First-principles data

Q: What does mBJ give for ZrLi₂CaS₄ in No. 7 (remark: doubtful)?
A: The calculated Eg (direct) is 0.469 eV.

Task: estimate the PBE result for ordered Ta₀.₇₅Nb₀.₂₅Ru in No. 139 (+3.6% [001] uniaxial strain).
Answer: mean atomic volume 16.2 Å³ per atom

Task: estimate the RPBE result for a sheet of SnSSe (remark: doubtful).
Answer: EA 5.36 eV

Task: estimate the PBE result for α-HFeO₂ ((001) plane strained biaxially by +1.5%) (remark: not the ground state).
Answer: net magnetic moment μ 1.13 Bohr magnetons per atom

In the lab, BiSbSe2Te (tetradymite solid solution, R-3m) shows a band gap of 0.3 eV (77 K, scanning tunneling spectroscopy).
Task: estimate the GW (G₀W₀@PBE) result for BiSbSe₂Te in No. 160.
Answer: calculated Eg 0.38 eV

When BAs (zinc blende, F-43m) is measured, the bulk modulus is 148 GPa.
Task: estimate the PBEsol result for wurtzite BAs in P63mc.
Answer: bulk modulus B 141 GPa

Experimentally, SrNa2SiS4 (R3c) has a band gap of 3.87 eV (powder, 295 K, diffuse reflectance).
Task: estimate the HSE06@PBE result for SrNa₂SiS₄ in No. 82.
Answer: calculated Eg 3.46 eV

Q: What does PBEsol give for Ti₂SrBaO₆ in No. 123 ((110) plane strained biaxially by +1.2%)?
A: The electron effective mass m* is 0.56 mₑ.

Task: estimate the r²SCAN result for Ta4WTi2C7 in Cm.
Answer: minimum distance from Ta to its nearest neighbors 2.145 Å and largest Ta–ligand distance in the first coordination shell 2.259 Å

Q: What does r²SCAN give for Al₂BiLaO₆ in No. 121?
A: The formation energy is -2.99 eV atom⁻¹.

Measurements on InP (F-43m) find a volume of 25.03 Å³/atom (diffraction).
Q: What does PBEsol give for zincblende InP?
A: The mean atomic volume is 25.3 Å³ per atom.

Task: estimate the MACE-MPA-0 (machine-learned potential) result for AgW₃ in No. 10 (+1% equibiaxial strain in (001), other strain components zero).
Answer: elastic strain energy 5.393 meV per atom and direction-averaged in-plane stress σip (positive for tension) 5.188 GPa

Task: estimate the PET-MAD-S 1.6 (machine-learned potential) result for ordered Ge₀.₂₅Si₀.₇₅O₂ in No. 12 ((100) plane strained biaxially by +3%).
Answer: elastic strain energy 25.14 meV per atom and direction-averaged in-plane stress σip (positive for tension) 16.13 GPa

Q: What does SevenNet-0 (machine-learned potential) give for Ba2ZrNbO6 in P4/mmm?
A: The polycrystalline shear modulus in the Voigt-Reuss-Hill approximation is 74.81 GPa, the modulus of elasticity (Hill average) is 192.6 GPa, the second-order elastic constant C11 is 271.8 GPa, the second-order elastic constant C12 is 88.28 GPa, the second-order elastic constant C13 is 90.32 GPa and the second-order elastic constant C33 is 276.8 GPa.

Task: estimate the LDA result for GaCCl in No. 164 (remark: doubtful).
Answer: DOS near EF (about ±0.2 eV) 0.119 states/eV per atom

Task: estimate the PBE result for a sheet of ordered Bi₂Te₁.₅Se₁.₅ (under an in-plane biaxial strain of +1.5%).
Answer: ionisation energy 5.70 eV

Task: estimate the r²SCAN result for a sheet of SnS₂ (under an in-plane biaxial strain of +3%) (remark: without LO-TO splitting).
Answer: top zone-centre optical mode 340 1/cm

Q: What does PET-MAD-S 1.6 (machine-learned potential) give for Mo₂WZrN₄ in No. 10 (remark: without LO-TO splitting)?
A: The top zone-centre optical mode is 570 1/cm.

Task: estimate the PBEsol result for Ta2MoHg in Fm-3m.
Answer: unit cell dimension a 6.543 Å, theoretical density 15.62 g/cc and mean nearest-neighbor separation 2.833 Å

Q: What does PET-OMat-S (machine-learned potential) give for In3Al4P3As4 in R3m?
A: The second-order elastic constant C44 is 30.43 GPa.

Task: estimate the PBE result for AlTa in No. 166.
Answer: mean atomic volume 17.3 Å³ per atom

Q: What does PBEsol give for SnAuAg₂ in No. 225?
A: The DOS near EF (about ±0.2 eV) is 0.279 states/eV per atom and the mean Fermi speed is 10.99 10⁵ m/s.

Q: What does PET-MAD-S 1.6 (machine-learned potential) give for AlTi₄C₂Sb in No. 187?
A: The mean atomic volume is 14.4 Å³ per atom.

Q: What does PBE give for Ge2ZrSnO6 in P4/mmm?
A: The calculated Eg (direct) is 1.603 eV.